DFT results

Calculations on Cs12S5F2 (space group C2/m) with PBE yield an average volume per atom of 45.6 Å3/atom.
With r2SCAN, we obtain for NaBC2 (space group C2, #5) an E_f of -0.12 eV/atom.
Calculations on titanium dioxide-II (space group Pbcn, #60) (non-spin-polarized) with r2SCAN+U yield a computed band gap of 3.15 eV. Experiment gives TiO2 (Pbcn) a band gap of 3.18 eV (powder, nanostructure, valence-loss EELS and UV-VIS diffuse reflectance).
Calculations on the Sc-Fe compound Sc2Fe (space group P-1, #2) with r2SCAN (remark: the magnetic order is undecided) yield a largest atom-resolved magnetic moment of 2.31 Bohr magnetons, a saturation magnetic polarisation J_s of 0.00 T, an unsigned degree of spin polarisation at E_F of 0.0 % and an energetic preference for ferromagnetism over the lowest-lying alternative ordering of -3.9 meV per magnetic atom.
With r2SCAN, we obtain for the calcium lead molybdenum oxide Ca2PbMoO6 (space group Cmcm, #63) an E_f of -2.48 eV/atom.
Calculations on the cesium lanthanum sulfide CsLaS2 (space group R3m, #160) with HSE06 yield a computed minimum direct band gap of 3.70 eV.
Calculations on BaNi2Ge2O8 (space group P-1, #2) (element: Li) with derived from the filling of voids (a learned potential's choice of filling) yield a Li intercalation capacity of 99 mAh/g.
Calculations on Ca2PdHg (space group Fm-3m) with PBE yield an E_f of -0.57 eV/atom.
Calculations on LaFeBr (space group P-3m1) with r2SCAN+rVV10 yield an average volume per atom of 27.2 Å3/atom.
Calculations on the titanium beryllium phosphide TiBe2P2 (space group P63/mmc, #194) with r2SCAN yield an average volume per atom of 13.0 Å3/atom.
With r2SCAN+U, with Eu³⁺ and U = 5 eV, we obtain for Ba2EuSbO6 (space group R-3, #148) (U: 5, valence: 3) a position of the highest occupied 4f level (r2SCAN+U) of -3.1 eV and a r2SCAN+U energy of the lowest unoccupied 4f state of 2.6 eV.
With r2SCAN, we obtain for Zr2OsCu2Al (space group P-3m1) a computed band gap of 0.00 eV.
With r2SCAN, we obtain for the potassium palladium thallium sulfide KPd3TlS2 (space group R-3m, #166) an average volume per atom of 24.1 Å3/atom.
With r2SCAN+U, we obtain for sodium manganese dioxide (NaMnO2) (space group I41/amd, #141) a mass per unit volume of 4.29 g/cm³ and a formation energy ΔE_cp relative to the most competing phases of 34 meV per atom. When NaMnO2 (β, Pmmn) is measured, the density is 4.2 g/cm³.
Calculations on TlFe4Te5 (space group C2/m) with r2SCAN yield a largest atom-resolved magnetic moment of 3.22 Bohr magnetons, a saturation magnetic polarisation J_s of 0.00 T and an energetic preference for ferromagnetism over the lowest-lying alternative ordering of -186 meV per magnetic atom.
With r2SCAN+rVV10, we obtain for Nb2SeI6 (space group Cc, #9) a net magnetic moment μ of 0.00 μ_B/atom.
With HSE06+D3, we obtain for Sn2IF3 (space group Pmmn, #59) a computed minimum direct band gap of 3.38 eV, a mass per unit volume of 5.23 g/cm³ and a formation energy ΔE_cp relative to the most competing phases of 32 meV per atom.
Calculations on the lead manganese fluoride PbMnF6 (space group R-3, #148) with HSE06 yield a computed band gap of 4.28 eV.
With r2SCAN+rVV10, we obtain for MoReO4Cl2 (space group P21/m, #11) an average volume per atom of 21.0 Å3/atom.
With r2SCAN, we obtain for the Sr-Zn-Tl compound Sr2ZnTl (space group Fm-3m, #225) a net magnetic moment μ of 0.00 μ_B/atom.
With r2SCAN, we obtain for the iron scandium molybdenum oxide Fe2Sc2Mo2O13 (space group P312, #149) (remark: the magnetic order is undecided) a largest atom-resolved magnetic moment of 3.76 Bohr magnetons, a saturation magnetic polarisation J_s of 0.09 T and an energetic preference for ferromagnetism over the lowest-lying alternative ordering of -56 meV per magnetic atom.
With r2SCAN, we obtain for Cs2BaSnF6 (space group R3) an optical dielectric constant calculated with r2SCAN of 2.53.
Calculations on GaSe4Cl3 (space group P1, #1) with r2SCAN+D4 yield an average volume per atom of 30.9 Å3/atom.
Calculations on Lu2S2ICl (space group P2/c, #13) with r2SCANh yield an E_f of -2.27 eV/atom.